Simulation summary

Calculations on SrAsH (space group R3m, rhombohedral) (ε_biax = +0.75% in the (0001) plane) with vdW-DF-cx yield an average volume per atom of 22.0 Å^3/atom.

Calculations on Mn3PO7 (space group R3m, rhombohedral) with SevenNet-0 (machine-learned potential) yield a Hill-averaged shear modulus GH of 11.79 GPa, a Young's modulus (Voigt–Reuss–Hill average) of 34.01 GPa, a C11 of 104.1 GPa, a C12 of 85.08 GPa, a C13 of 90.12 GPa and a C33 of 189.1 GPa.

With HSE06 hybrid DFT, we obtain for MnTeS2 (space group R-3m, rhombohedral) (ε_biax = -2% in the (0001) plane) a total magnetic moment per atom of 0.96 Bohr magnetons per atom.

With r2SCAN meta-GGA, we obtain for Ag8Ni (space group I4/mmm, tetragonal) ([001], [100] shear strain component = +4.5%) an average nearest-neighbor distance of 2.776 Å, a distance from nickel to the closest atom in its first coordination shell of 2.765 Å and a d_max from Ni to its first coordination shell of 2.855 Å.

With MACE-MPA-0 (machine-learned potential), we obtain for Ni7Ru3 (space group C2/m, monoclinic) a lowest zone-centre optic mode frequency (negative when imaginary) of 99.88 cm-1.

Calculations on Cd3PbS2Se2 (space group R3m, rhombohedral) with GGA-PBEsol yield a computed minimum vertical band gap of 1.150 eV.

With PBEsol+SOC, we obtain for Pb3Fe2Mn (space group Cmmm, orthorhombic) a total magnetic moment per atom of 1.31 Bohr magnetons per atom.

Calculations on Zn4Co3 (space group R-3m, rhombohedral) with r2SCAN meta-GGA yield a total magnetic moment per atom of 0.73 Bohr magnetons per atom.

With GGA-PBEsol, we obtain for AlRuMnTi (space group F-43m, cubic) (collinear uudd ordering) a maximum atom-resolved spin moment of 1.852 μ_B, an energy difference ΔE with respect to the FM-initialised solution of 56.60 meV per Mn atom and an electronic density of states near the Fermi level (within about 0.4 eV) of 0.939 states/eV per atom.

With r2SCAN+D3(BJ), we obtain for C24H16S2 (space group P2_1/c, monoclinic) (P = 1.5 GPa) a hole eff. mass (directional harmonic avg.) of 2.336 m₀.

Calculations on Ruddlesden-Popper barium orthostannate (space group I4/mmm, tetragonal) ([110], [001] shear strain component = +1.5%) with HSE06 hybrid DFT yield an average nearest-neighbor distance of 2.229 Å, a distance from tin to the closest atom in its first coordination shell of 2.061 Å and a d_max from Sn to its first coordination shell of 2.077 Å.

Calculations on AlMo3Nb3Ta (space group R3, rhombohedral) with HSE12s yield an electronic density of states near the Fermi level (within about 0.2 eV) of 0.507 states/eV per atom.

With GGA-PBEsol, we obtain for AgCaAs (space group P-6m2, hexagonal) a θD from the mean sound velocity of 257.0 K. When AgCaAs (P-62m) is measured, the Debye temperature is 278 K (single crystal, calorimetric, low-temperature Cp/T fit with T^3 and T^5 terms).

Calculations on ReTa3S8 (space group P-6m2, hexagonal) (ε_biax = +3% in the (0001) plane) with r2SCAN+D3(BJ) yield a cell parameter a of 3.404 Å, a c of 24.07 Å, a D_calc of 6.774 g/cm³, an average nearest-neighbor distance of 2.470 Å, a distance from tantalum to the closest atom in its first coordination shell of 2.483 Å and a d_max from Ta to its first coordination shell of 2.493 Å.

Calculations on 4H hexagonal elemental silver with DFT-LDA yield an electronic density of states near the Fermi level (within about 0.2 eV) of 0.271 states/eV per atom and an average Fermi velocity of 13.97 10⁵ m/s.

Calculations on Mn2CaCs2Te4 (space group C2/m, monoclinic) (ε_biax = +1.6% in the (010) plane) with GGA-PBEsol yield a total magnetic moment per atom of 0.00 Bohr magnetons per atom.

With r2SCAN+rVV10, we obtain for Pt2YSi (space group P6_3/mmc, hexagonal) an electronic density of states near the Fermi level (within about 0.2 eV) of 0.388 states/eV per atom.

Calculations on Ni7Rh (space group Fm-3m, cubic) (ε_biax = -1.6% in the (001) plane) with PBEsol+DMFT yield a highest long-lived on-site d-electron moment in the paramagnetic (PM) phase of 0.404 μ_B, a maximum equal-time d-shell moment of 1.226 μ_B and a mass enhancement factor of 2.070.

With r2SCAN meta-GGA, we obtain for infinite-layer CuSrO2 (ε_[001] = -0.75%, uniaxial) an average volume per atom of 13.1 Å^3/atom.

With r2SCAN+D3(BJ), we obtain for α-oxygen (space group C2/m, monoclinic) (initial symmetry C2/c) a D_calc of 1.528 g/cm³ and a β (conventional cell) of 113.2 degrees. Experiment gives it a density of 1538 kg/m³ (α).

With GGA-PBEsol, we obtain for CdSnSe2 (space group P4/mmm, tetragonal) an electronic density of states near the Fermi level (within about 0.2 eV) of 0.202 states/eV per atom and an average Fermi velocity of 7.303 10⁵ m/s.

With HSE06 hybrid DFT, we obtain for CoVGe2 (space group P4/nmm, tetragonal) a computed band gap of 0.00 eV.

With r2SCAN meta-GGA, we obtain for W3Ta2N5 (space group Amm2, orthorhombic) (P = 2.5 GPa) an average volume per atom of 10.4 Å^3/atom.

With r2SCAN+SOC, we obtain for Ti3C2 (space group P-3m1, trigonal) a computed band gap of 0.00 eV.